{"formula": "half-Heusler TiIrAs", "case": "(110) facet, 4.2 Å slab", "xc": "HISS+SOC", "E_vac − E_CBM [eV]": 3.81}
{"formula": "ordered Ge0.6875Si0.3125", "sg": "Cm", "case": "Sb incorporated on the Ge sublattice (site 2 of 11), 9.09% Sb doping", "xc": "HSE06", "calculated widest band gap in the vicinity of the Fermi level [eV]": 0.777, "calculated electronic gap between occupied and empty levels [eV]": 0.000}
{"formula": "tetragonal SrMoO4", "case": "Rh incorporated on the Sr sublattice, 1-in-4 replacement", "xc": "DD-RSH-CAM", "calculated widest band gap in the vicinity of the Fermi level [eV]": 5.141, "calculated electronic gap between occupied and empty levels [eV]": 5.141, "cell spin magnetic moment [μ_B]": 1, "maximum spin magnetic moment on a single atom [μ_B]": 0.764}
{"formula": "MgVN2", "sg": "R-3m", "case": "(11-20) facet, 5.8 Å slab", "xc": "r2SCAN+D3(BJ)-ATM", "work function φ [eV]": 3.26}
{"formula": "Ta4FeRh", "sg": "P4/mcc", "xc": "r2SCAN-L", "remark": "doubtful: it includes the strain energy of another functional's geometry", "ΔH_f [eV per atom]": -0.18}
{"formula": "RaHfO3", "sg": "Pm-3m", "case": "Sr incorporated on the Ra sublattice, 1-in-8 replacement", "xc": "PBEsol", "substitutional energy [eV]": -0.15}
{"formula": "La5YAg4", "sg": "P4/mmm", "case": "(110) facet, 10.6 Å slab", "xc": "MS0", "calculated E_g [eV]": 0.00}
{"formula": "Ag3PtF7", "sg": "Cm", "case": "neutral Pt interstitial, 33-site supercell", "xc": "HSE06", "calculated widest band gap in the vicinity of the Fermi level [eV]": 2.284, "calculated electronic gap between occupied and empty levels [eV]": 2.284}
{"formula": "Zr2ZnN", "sg": "R-3m", "xc": "r2SCAN", "near-Fermi-level density of states (DOS, window half-width ≈ 0.2 eV) [states/eV per atom]": 0.469, "mean carrier speed at the Fermi energy [10⁵ m/s]": 3.938}
{"formula": "ordered Mg0.5Zn0.25Cd0.25S0.75Se0.25", "sg": "P4/mmm", "xc": "PET-OMat-S (machine-learned potential)", "ΔH_f [eV per atom]": -0.88}
{"formula": "AgAlSiTeSe3", "sg": "P1", "xc": "r2SCAN", "remark": "doubtful", "reciprocal of the direction-averaged inverse hole effective mass [m0]": 1.123}
{"formula": "GeSe", "sg": "Amm2", "experiment": "GeSe (Pnma): volume = 22.57 Å³/atom (diffraction)", "xc": "r2SCAN+rVV10", "volume per atom [Å3/atom]": 23.9}
{"formula": "Mn3Co5Ni2", "sg": "P4/mmm", "case": "(110) facet, 3.4 Å slab", "xc": "HSE06", "remark": "not the ground state", "near-Fermi-level density of states (DOS, window half-width ≈ 0.2 eV) [states/eV per atom]": 0.195, "DOS spin polarization near E_F [%]": 37.01, "maximum spin magnetic moment on a single atom [μ_B]": 4.145}
{"formula": "Pd2Si", "sg": "Fm-3m", "case": "(110) facet, 12.0 Å slab", "xc": "HISS", "near-Fermi-level density of states (DOS, window half-width ≈ 0.2 eV) [states/eV per atom]": 0.235}
{"formula": "Co2AuCuSn4", "sg": "P-3m1", "case": "(10-10) facet, 3.5 Å slab", "xc": "HISS", "work function φ [eV]": 4.69}
{"formula": "ordered AlP0.125As0.75Sb0.125", "sg": "Pmm2", "case": "Sn incorporated on the P sublattice, 1-in-4 replacement", "xc": "r2SCAN", "cell length a [Å]": 8.131, "cell length b [Å]": 8.055, "length of lattice vector c [Å]": 5.764, "mean dopant–neighbour distance over the 4 closest atoms [Å]": 2.626, "change in cell volume per atom [%]": 1.181}
{"formula": "In4Sb3Se", "sg": "I-42m", "case": "neutral In on the Sb site (site 1 of 2), vs. pure elements, 32 atoms/cell", "xc": "rMS-RPBEl", "remark": "doubtful: it includes the strain energy of another functional's geometry", "E_f [eV]": -0.35}
{"formula": "Mg3TiRh4", "sg": "P4/mmm", "case": "Au incorporated on the Rh sublattice, 1-in-16 replacement", "xc": "HSE06", "near-Fermi-level density of states (DOS, window half-width ≈ 0.4 eV) [states/eV per atom]": 0.260}
{"formula": "Ca6Cu2Au", "sg": "P-31m", "xc": "PBEsol", "near-Fermi-level density of states (DOS, window half-width ≈ 0.4 eV) [states/eV per atom]": 0.647}
{"formula": "Y6GaAs2", "case": "(10-10) thin film, with a thickness of about 14 Å, orientation given in the ordered crystal's own axes", "xc": "HSE12s", "calculated E_g [eV]": 0.00}
{"formula": "L10 TaIr", "xc": "r2SCAN+SOC", "near-Fermi-level density of states (DOS, window half-width ≈ 0.4 eV) [states/eV per atom]": 0.746}
{"formula": "TiTa2Ge3Si3", "sg": "C2", "case": "(001) facet, 20.0 Å slab", "xc": "r2SCAN+rVV10", "near-Fermi-level density of states (DOS, window half-width ≈ 0.2 eV) [states/eV per atom]": 0.465}
{"formula": "K2Na2HgAs2", "sg": "R-3m", "case": "(11-20) facet, 10.6 Å slab", "xc": "MS0", "remark": "doubtful: it includes the strain energy of another functional's geometry", "specific surface energy [J m⁻²]": 0.27}
{"formula": "Ag2FeCuAs2O8", "sg": "P-4", "xc": "LDA", "remark": "doubtful: it includes the strain energy of another functional's geometry", "formation energy referenced to the I-4 phases of AgCuAsO4 and AgFeAsO4 [meV/atom]": -15.50}